{"formula": "hexagonal niobium monophosphide (NbP)", "sg": "P-6m2", "xc": "SevenNet-l3i5 (machine-learned potential)", "volume [Å³/atom]": 16.1}
{"formula": "hexagonal close-packed molybdenum", "xc": "PBEsol", "remark": "doubtful", "mean Fermi velocity [10⁵ m/s]": 5.216}
{"formula": "cubic LiAg2", "sg": "Fd-3m", "xc": "MACE-MPA-0 (machine-learned potential)", "bulk modulus [GPa]": 46}
{"formula": "orthorhombic HgGeSe2", "sg": "Pmn21", "case": "+2.4% biaxial strain in the (001) plane", "xc": "GW (G0W0@PBE)", "computed smallest direct gap [eV]": 0.831}
{"formula": "monoclinic HfGe2TiO8", "sg": "C2/m", "xc": "r²SCAN0", "computed band gap [eV]": 4.30}
{"formula": "β-trisilicon tetranitride", "case": "started as P63/m", "xc": "PBEsol", "lowest optical phonon at the zone centre (negative if imaginary) [cm⁻¹]": 174.2, "mean electronic relative permittivity": 4.307, "long-wavelength refractive index (mean over directions)": 2.075, "birefringence (extraordinary less ordinary index)": 0.019, "experimental value": "electronic permittivity = 4, refractive index = 2.05 (β, at 589 nm, least principal value)"}
{"formula": "tetragonal strontium aluminum tantalate (Sr2AlTaO6)", "sg": "P4/mmm", "case": "+1% uniaxial strain along [100], other dimensions held", "xc": "PBEsol", "energy relative to the unstrained cell [meV/atom]": 1.195, "uniaxial stress, positive in tension [GPa]": 3.628}
{"formula": "trigonal Ti2HfCN2", "sg": "P3m1", "case": "+2.4% biaxial strain in the (0001) plane", "xc": "PET-OMat-S (machine-learned potential)", "energy relative to the unstrained cell [meV/atom]": 18.51, "mean in-plane stress, positive in tension [GPa]": 11.42}
{"formula": "tetragonal NbZrSi2O8", "sg": "I-4m2", "xc": "PBEsol", "density [g/cm³]": 4.750, "mean distance to the nearest neighbour [Å]": 1.714, "lattice constant a [Å]": 6.593, "lattice constant c [Å]": 5.924, "mean distance from the Nb site to its 8 nearest neighbours [Å]": 2.157}
{"formula": "PbSnO2", "case": "sheet, +1% biaxial strain in its plane", "xc": "PBE", "energy relative to the unstrained cell [meV/atom]": 1.052, "mean in-plane stress, positive in tension [N/m]": 0.583}
{"formula": "tetragonal TaWO4", "sg": "P-421m", "case": "+3% uniaxial strain along [100]", "xc": "PBE", "density of states within about 0.4 eV of the Fermi level [states/eV per atom]": 0.375}
{"formula": "trigonal In2Ga3AuSb6", "sg": "P3m1", "xc": "PET-MAD-S 1.6 (machine-learned potential)", "volume [Å³/atom]": 30.9}
{"formula": "rhombohedral MgZnO2", "sg": "R-3m", "case": "-2.4% biaxial strain in the (0001) plane", "xc": "PBE", "volume [Å³/atom]": 9.6}
{"formula": "monoclinic La8Mn4O17", "sg": "C2", "xc": "PBE+U", "net moment [μB/atom]": 0.62}
{"formula": "cubic MnPdAgIn", "sg": "F-43m", "xc": "r2SCAN", "volume [Å³/atom]": 17.0}
{"formula": "tetragonal Sr2TiPbO6", "sg": "P4/mmm", "xc": "PBEsol", "volume [Å³/atom]": 13.5}
{"formula": "MnPtNi6", "sg": "P4/mmm", "case": "-1% uniaxial strain along [110]", "xc": "PBEsol", "lattice constant a [Å]": 3.536, "lattice constant c [Å]": 7.161, "density [g/cm³]": 11.17, "mean distance to the nearest neighbour [Å]": 2.480, "shortest distance from Ni to its first shell of neighbours [Å]": 2.478, "longest distance from Ni to its first shell of neighbours [Å]": 2.555}
{"formula": "Mo2S3Se", "sg": "P3m1", "xc": "PBE0@PBE", "computed smallest direct gap [eV]": 2.632}
{"formula": "beta-CoGa", "case": "-3.6% uniaxial strain along [110]", "xc": "RPBE", "volume [Å³/atom]": 12.3, "experimental value": "unstrained CoGa (Pm-3m): volume = 11.98 Å³/atom (diffraction)"}
{"formula": "monoclinic TaMoS2Se2", "sg": "Pm", "xc": "PBE+D3(BJ)", "density of states within about 0.2 eV of the Fermi level [states/eV per atom]": 0.535}
{"formula": "monoclinic Hf2GeSiO8", "sg": "C2", "xc": "SCAN", "computed smallest direct gap [eV]": 5.144}
{"formula": "monoclinic Si8C3Ge5", "sg": "Cm", "xc": "PBE+D3(BJ)", "density of states within about 0.4 eV of the Fermi level [states/eV per atom]": 0.149}
{"formula": "Ag5Cl4Br", "sg": "I4/mmm", "xc": "PET-OMat-S (machine-learned potential)", "energy of formation [eV/atom]": -0.54}
{"formula": "Mg2GeO4", "sg": "P-3m1", "case": "+1% biaxial strain in the (0001) plane", "xc": "HSE06@PBE", "computed smallest direct gap [eV]": 5.079, "experimental value": "Mg2GeO4 (spinel, Fd-3m): optical gap = 5.1 eV (film, spectroscopic ellipsometry)"}